Calculated properties

Compound & Space group & Case & Functional & Remark & Result & lab value \\
\hline
tetragonal TaMoN & P4/nmm & - & LDA & - & volume per atom 12 Å³/atom & volume = 12.34 Å³/atom (diffraction) \\
cubic Sn$_{4}$Te$_{3}$Se & Pm$\bar{3}$m & - & PBEsol & - & density 6.518 g/cm^3; mean distance to the closest neighbouring atom 3.101 Å; unit cell dimension a 6.203 Å; average distance from Te to its 6 nearest neighbors 3.101 Å; average distance from Se to its 6 nearest neighbors 3.101 Å & - \\
zinc-blende BP & F-43m & -4.5% biaxial strain in the (111) plane & PBEsol & without LO-TO splitting & highest Γ-point phonon frequency 893 cm⁻¹ & unstrained BP (zinc blende, F-43m): highest zone-centre phonon = 794 cm⁻¹ (300 K, Raman scattering) \\
C & Fd-3m & -0.8% uniaxial strain along [001] & PBEsol & - & density 3.568 g/cm^3; mean distance to the closest neighbouring atom 1.537 Å; min. C–1NN distance 1.537 Å; maximum distance from C to its first-shell neighbors 1.537 Å; average lateral strain 0.097 % & unstrained C (diamond, Fd-3m): density = 3.51 g/cm³ (type IIa) \\